Computed values

PET-MAD-S 1.6 (machine-learned potential) predicts that Sc₃TiPd₄ (I4/mmm, no. 139) (biaxially strained by +1% in the (001) plane) has a V/N of 17 A^3/atom.
PET-OMat-S (machine-learned potential) gives Mn₅Ga₂Ge (I-4m2, no. 119) (remark: not the ground state) a V/N of 13 A^3/atom.
rVV10 gives Na₂H₁₆SO₁₂ (P-1, no. 2) (biaxially strained by +0.75% in the (001) plane) a V/N of 9 A^3/atom. In the lab, unstrained Na2H16SO12 (P-1) shows a volume of 8.45 Å³/atom (293 K, diffraction).
r2SCAN meta-GGA predicts that VMnCoGe (P4mm) has a V/N of 12 A^3/atom.
DFT (PBEsol) gives Ti₂GaC MAX phase (uniaxially strained by +2.4% along [0001]) a V/N of 14 A^3/atom.
rVV10 predicts that rock-salt TaC (Fm-3m) has a V/N of 11 A^3/atom. In the lab, TaC (Fm-3m) shows a volume of 11.04 Å³/atom (diffraction).
PET-OMat-S (machine-learned potential) predicts that AgGaSTe (Ima2, no. 46) (under 4.5 GPa pressure) has a V/N of 22 A^3/atom.
r2SCAN meta-GGA predicts that Sr3SnTe4 (Pmm2) has a V/N of 37 A^3/atom.